Computed values

FeSi-type AuBe was studied in PET-MAD-S 1.6 (machine-learned potential), where its shear modulus (VRH average) equals 53.11 GPa, its E_Hill equals 142.3 GPa, its stiffness matrix element C11 equals 214.6 GPa, its stiffness matrix element C12 equals 115.2 GPa and its stiffness matrix element C44 equals 55.49 GPa.

MgCu2TiO4 in No. 187 was studied in PET-OMat-S (machine-learned potential), where its shear modulus (VRH average) equals 21.09 GPa, its E_Hill equals 60.13 GPa, its stiffness matrix element C11 equals 156.7 GPa, its stiffness matrix element C12 equals 142.1 GPa, its stiffness matrix element C13 equals 102.3 GPa and its stiffness matrix element C33 equals 208.8 GPa.

Within DFT (LDA), Ga2TeSe in R3m is found to have a shear modulus (VRH average) of 17.72 GPa, an E_Hill of 44.47 GPa, a stiffness matrix element C11 of 88.93 GPa, a stiffness matrix element C12 of 22.26 GPa and a stiffness matrix element C13 of 13.56 GPa.

Co3Cu in No. 123 was studied in PET-OMat-S (machine-learned potential), where its shear modulus (VRH average) equals 80.13 GPa, its E_Hill equals 207.8 GPa, its stiffness matrix element C11 equals 308.6 GPa, its stiffness matrix element C12 equals 72.80 GPa, its stiffness matrix element C13 equals 138.9 GPa and its stiffness matrix element C33 equals 218.6 GPa.

Mo4S4SeTe3 in No. 6 was studied in PET-OMat-S+D3(BJ) (machine-learned potential), where its shear modulus (VRH average) equals 29.51 GPa, its E_Hill equals 74.12 GPa and its Poisson's ratio (Voigt–Reuss–Hill average) equals 0.256.

MnFeCo2 in No. 123 was studied in MACE-MPA-0 (machine-learned potential), where its shear modulus (VRH average) equals 93.81 GPa, its E_Hill equals 242.2 GPa, its Poisson's ratio (Voigt–Reuss–Hill average) equals 0.291, its longitudinal wave velocity of the polycrystalline aggregate equals 6.272 km/s, its aggregate shear-wave velocity VS equals 3.404 km/s and its Debye temperature from elastic wave velocities equals 497.8 K.

cubic GeTe was studied in DFT (LDA), where its shear modulus (VRH average) equals 48.98 GPa, its E_Hill equals 115.3 GPa, its stiffness matrix element C11 equals 183.0 GPa, its stiffness matrix element C12 equals -2.07 GPa and its stiffness matrix element C44 equals 31.07 GPa. Measurements on GeTe (R3m) find a shear modulus of 23.4 GPa (ultrasonic pulse-echo time of flight). Measurements on GeTe (rhombohedral, R3m) find a Young's modulus of 58.5 GPa (ceramic, 300 K, derived from ultrasonic sound velocities).

Rb2Cs2PBr in No. 166 was studied in DFT-PBE (remark: doubtful), where its shear modulus (VRH average) equals 3.85 GPa, its E_Hill equals 9.87 GPa, its stiffness matrix element C11 equals 15.46 GPa, its stiffness matrix element C12 equals 7.12 GPa, its stiffness matrix element C13 equals 4.91 GPa and its stiffness matrix element C33 equals 8.11 GPa.

Within DFT-PBEsol, ReO3-type WO3 is found to have a shear modulus (VRH average) of 130.7 GPa, an E_Hill of 333.1 GPa, an E − E(P4/nmm) of 17.02 meV atom⁻¹, a Poisson's ratio (Voigt–Reuss–Hill average) of 0.275 and a longitudinal wave velocity of the polycrystalline aggregate of 7.771 km/s.

Within SevenNet-0 (machine-learned potential), Tl2Ga2P2SbAs in No. 25 (remark: doubtful: it relaxed to a cell whose proportions differ from the given one's by over 8%) is found to have a shear modulus (VRH average) of 13.31 GPa and an E_Hill of 36.49 GPa.

BaTi2SnO6 in No. 225 was studied in MACE-MPA-0 (machine-learned potential), where its shear modulus (VRH average) equals 94.63 GPa, its E_Hill equals 240.7 GPa, its stiffness matrix element C11 equals 287.9 GPa, its stiffness matrix element C12 equals 119.4 GPa and its stiffness matrix element C44 equals 102.3 GPa.

Within SevenNet-0 (machine-learned potential), BaZrO2F2 in R3m is found to have a shear modulus (VRH average) of 25.64 GPa, an E_Hill of 71.56 GPa, a stiffness matrix element C11 of 134.5 GPa, a stiffness matrix element C12 of 117.4 GPa, a stiffness matrix element C13 of 86.20 GPa and a stiffness matrix element C33 of 179.6 GPa.

Eu2ZnAl3 in No. 166 was studied in MACE-MPA-0 (machine-learned potential), where its shear modulus (VRH average) equals 45.33 GPa, its E_Hill equals 105.2 GPa, its stiffness matrix element C11 equals 112.5 GPa, its stiffness matrix element C12 equals 20.44 GPa, its stiffness matrix element C13 equals 21.95 GPa and its stiffness matrix element C33 equals 110.5 GPa.

Within r2SCAN+D4, wurtzite H4NF is found to have a shear modulus (VRH average) of 4.78 GPa, an E_Hill of 13.63 GPa, a stiffness matrix element C11 of 38.63 GPa, a stiffness matrix element C12 of 29.30 GPa and a stiffness matrix element C13 of 26.55 GPa.

Ca2Bi in No. 139 was studied in DFT-PBE (remark: doubtful), where its shear modulus (VRH average) equals 23.00 GPa, its E_Hill equals 55.43 GPa, its stiffness matrix element C11 equals 54.94 GPa, its stiffness matrix element C12 equals 15.52 GPa, its stiffness matrix element C13 equals 16.46 GPa and its stiffness matrix element C33 equals 79.10 GPa.

B1 ScN was studied in DFT-PBEsol, where its shear modulus (VRH average) equals 167.0 GPa, its E_Hill equals 397.5 GPa, its stiffness matrix element C11 equals 428.6 GPa, its stiffness matrix element C12 equals 106.4 GPa, its stiffness matrix element C44 equals 171.0 GPa and its Poisson's ratio (Voigt–Reuss–Hill average) equals 0.190.

Within MACE-MPA-0 (machine-learned potential), Ba2MnFeO6 in No. 123 is found to have a shear modulus (VRH average) of 74.25 GPa, an E_Hill of 183.9 GPa, a stiffness matrix element C11 of 197.4 GPa, a stiffness matrix element C12 of 67.01 GPa, a stiffness matrix element C13 of 82.49 GPa and a stiffness matrix element C33 of 198.1 GPa.

Ga2AlAs3 in No. 156 was studied in PBEsol+D3(BJ), where its shear modulus (VRH average) equals 42.15 GPa, its E_Hill equals 106.4 GPa, its stiffness matrix element C11 equals 138.6 GPa, its stiffness matrix element C12 equals 46.65 GPa and its stiffness matrix element C13 equals 37.81 GPa.

Within MACE-MPA-0 (machine-learned potential), Cd4HgS2Te3 in No. 8 is found to have a shear modulus (VRH average) of 13.93 GPa and an E_Hill of 37.27 GPa.

Within PET-OMat-S (machine-learned potential), Mn2NiCo in No. 25 is found to have a shear modulus (VRH average) of 97.02 GPa, an E_Hill of 235.5 GPa, a Poisson's ratio (Voigt–Reuss–Hill average) of 0.213, a longitudinal wave velocity of the polycrystalline aggregate of 5.466 km/s, an aggregate shear-wave velocity VS of 3.299 km/s and a Debye temperature from elastic wave velocities of 494.4 K.

In4AlBPAs5 in No. 8 was studied in PET-MAD-S 1.6 (machine-learned potential), where its shear modulus (VRH average) equals 32.78 GPa, its E_Hill equals 84.25 GPa, its Poisson's ratio (Voigt–Reuss–Hill average) equals 0.285, its Vickers hardness HV from an empirical formula equals 4.949 GPa, its longitudinal wave velocity of the polycrystalline aggregate equals 4.591 km/s and its aggregate shear-wave velocity VS equals 2.517 km/s.

W2Pt in Fm-3m was studied in EAM (force field), where its shear modulus (VRH average) equals 31.78 GPa, its E_Hill equals 90.72 GPa, its stiffness matrix element C11 equals 261.2 GPa, its stiffness matrix element C12 equals 181.8 GPa, its stiffness matrix element C44 equals 27.37 GPa and its Poisson's ratio (Voigt–Reuss–Hill average) equals 0.427.

AlIn2N3 in No. 164 was studied in DFT-PBE, where its shear modulus (VRH average) equals 105.0 GPa, its E_Hill equals 264.6 GPa, its stiffness matrix element C11 equals 333.9 GPa, its stiffness matrix element C12 equals 129.9 GPa and its stiffness matrix element C13 equals 83.49 GPa.

Within DFT-PBEsol, GaAlP2 in No. 160 (in the GaAlAs2 lattice) is found to have a shear modulus (VRH average) of 43.34 GPa, an E_Hill of 98.85 GPa, a stiffness matrix element C11 of 108.5 GPa, a stiffness matrix element C12 of 17.18 GPa and a stiffness matrix element C13 of 11.61 GPa.